Simulation summary

Within GW (G0W0 from r2SCAN), NaAlAsH [P63mc] is found to have a computed minimum direct band gap of 3.917 eV.

Within GGA-PBEsol, Ca2PtAuP2 [#38] is found to have a V/N of 20 Å³/atom.

Within PET-OMat-S (machine-learned potential), La2Co3Ge [R-3m] is found to have a formation energy of -0.2 eV atom⁻¹.

Within GGA-PBEsol, RbKCdO2 [#107] (remark: without LO-TO splitting) is found to have a maximum zone-center phonon frequency (no LO-TO splitting) of 630 1/cm.

Within GAM, TaWMoN3 [#146] is found to have a V/N of 10 Å³/atom.

Within MS1, C40 CrSi2 is found to have a computed band gap E_g of 0.9 eV. Measurements on CrSi2 (P6222) find a band gap of 0.4 eV (hexagonal C40, quoted from earlier experiments).

Within GGA-PBEsol, HfNbFe [Imma] (on the lattice of TaNbFe) is found to have a lowest Γ-point phonon frequency excluding acoustic modes (imaginary reported as negative) of 63.01 1/cm.

HfFeGa5 [#123] (under uniaxial strain of -2.4% in the [100] direction) was studied in MS-B86bl, where its computed band gap E_g equals 0.0 eV.

Within HISS, GeSn3Te3Se [#38] (remark: doubtful) is found to have a directional harmonic mean hole mass ⟨1/m_h*⟩⁻¹ of 0.057 m₀.

Within GGA-PBEsol, Mg2HfO4 [#227] (under an applied pressure of 4 GPa) is found to have a lowest Γ-point phonon frequency excluding acoustic modes (imaginary reported as negative) of 124.3 1/cm, a mean phonon thermal conductivity κ_ph at a temperature of 300 K of 19.77 W m-1 K-1 and a mean phonon thermal conductivity κ_ph at 300 K, excluding phonon-isotope scattering of 20.10 W m-1 K-1.

Within GGA-PBEsol, CaYCd2 [#225] is found to have a computed band gap E_g of 0.0 eV.

Within HSE12s, AlNbO4 [#109] (+1.5% shear, axes [001] and [100]) is found to have a lowest Γ-point phonon frequency excluding acoustic modes (imaginary reported as negative) of 96.56 1/cm.

Within r2SCAN+D4, CaBeSi2N4 [#82] is found to have a low-frequency dielectric constant of 20.

Within HSE, GeSb2Se4 [#166] (uniaxially strained by -2.25% along [0001], zero transverse strain) is found to have a computed band gap E_g of 0.2 eV.

In3Ga2AlAs6 [#115] was studied in r²SCAN, where its directional harmonic mean hole mass ⟨1/m_h*⟩⁻¹ equals 0.099 m₀.

Sc2Si2O7 [P21/c] (on the lattice of Y2Si2O7) was studied in GGA-PBEsol, where its lowest Γ-point phonon frequency excluding acoustic modes (imaginary reported as negative) equals 71.34 1/cm, its one-third of the trace of the high-frequency dielectric tensor equals 3.583 and its directionally averaged long-wavelength refractive index equals 1.893. Experiment gives unstrained Sc2Si2O7 (thortveitite, C2/m) a refractive index of 1.809 (single crystal, at 589 nm, greatest principal value).

Within PET-OMat-S (machine-learned potential), Hf2ZrN [#71] (remark: without LO-TO splitting) is found to have a maximum zone-center phonon frequency (no LO-TO splitting) of 557 1/cm.

ScRhNi2 [P4/mmm] was studied in HSE (remark: doubtful: it relaxed to a cell whose proportions differ from the given one's by over 8%), where its formation energy equals -0.7 eV atom⁻¹.

Within GGA-PBEsol, rutile (TiO2) is found to have a formation energy of -3.1 eV atom⁻¹. In the lab, it shows a formation enthalpy of -944.6 kJ/mol, or -3.2633 eV/atom (rutile, 298.15 K).

BeHg3Te2S2 [#35] was studied in r²SCAN, where its V/N equals 27 Å³/atom.

Within PBEsol+DMFT, VCu3 [Pm-3m] is found to have a maximum dynamically screened moment of a d shell in the paramagnetic state of 3.012 μB and a maximum instantaneous local moment of a d shell of 3.273 μB.

RuCuAl4 [#166] was studied in PBEsol+DMFT, where its maximum dynamically screened moment of a d shell in the paramagnetic state equals 0.056 μB, its maximum instantaneous local moment of a d shell equals 1.341 μB and its effective mass enhancement equals 1.052.

W2MoS5Te [#8] was studied in PBEsol+DMFT, where its computed band gap E_g equals 1.1 eV.

BaSr3H4As4 [Imm2] was studied in GGA-PBEsol, where its lowest Γ-point phonon frequency excluding acoustic modes (imaginary reported as negative) equals -399.1 1/cm.